Simulation summary

We ran LDA on Ga_Sn in PtS2Se2Sn [P3m1] (1 in every 4 substituted) (remark: doubtful) and found that its net spin moment of the cell is 0.004 μB and its largest spin moment on one atom is 0.000 μB.
We ran PET-OMat-S (machine-learned potential) on Ta2NbC3 [Immm] and found that its lowest optical phonon at the zone centre (negative if imaginary) is 106.6 cm⁻¹.
We ran PBE on neutral V_O in alpha-Al2O3 [R-3c] (Al-rich case, periodic cell with 40 atoms) and found that its formation energy is 1.74 eV.
We ran PET-OMAD-S (machine-learned potential) on the (110) facet of GaP (film thickness 5.8 Å) and found that its surface energy is 0.92 J/m². Measurements on the (110) surface of GaP (F-43m) find a surface energy of 1.9 J/m² (zinc-blende, (110) face).
We ran LDA on the (11-20) surface of PbSiC2 [P3m1] (3.4 Å film) and found that its surface energy is 1.18 J/m².
When a neutral V vacancy (next to 6 S) in V2S2SeTe [P3m1] (36-atom cell) is calculated with PBE+D3(BJ), the density of states within about 0.4 eV of the Fermi level is 0.540 states/eV per atom, the spin polarisation near the Fermi level is -16.89 %, the net spin moment of the cell is 7.932 μB and the largest spin moment on one atom is 0.742 μB.
We ran rev-vdW-DF2 on a 2D form of HfS2Se2Ti [Pm] (number of layers: 1) and found that its ionization energy is 5.80 eV.
We ran PBE on a 2D form of As3Sb3Se4Te5 (remark: doubtful) and found that its ionization energy is 4.68 eV.
We ran PET-OMat-S (machine-learned potential) on the (110) surface of HfTiGe2Si2 [F222] (8.6 Å film) and found that its surface energy is 1.74 J/m².
We ran r2SCAN on Hf_Zr in Ba2O6TiZr [Fm-3m] (1 in every 4 substituted) and found that its computed widest gap near the Fermi level is 2.826 eV and its computed gap between filled and empty levels is 2.826 eV. When undoped Ba2O6TiZr (alloy, Pm-3m) is measured, the band gap is 3.3 eV (diffuse reflectance).
We ran PET-MAD-S 1.6 (machine-learned potential) on a sheet of BiSb5Se9 (remark: doubtful: the cell and its end members may not have kept one structure) and found that its energy of mixing from Bi2Se3 and Sb2Se3 as such sheets is -1.279 meV/atom.
When the (001) facet of η-AuSn4 [Ccce] (film thickness 13.3 Å) is calculated with rev-vdW-DF2, the density of states within about 0.2 eV of the Fermi level is 0.577 states/eV per atom.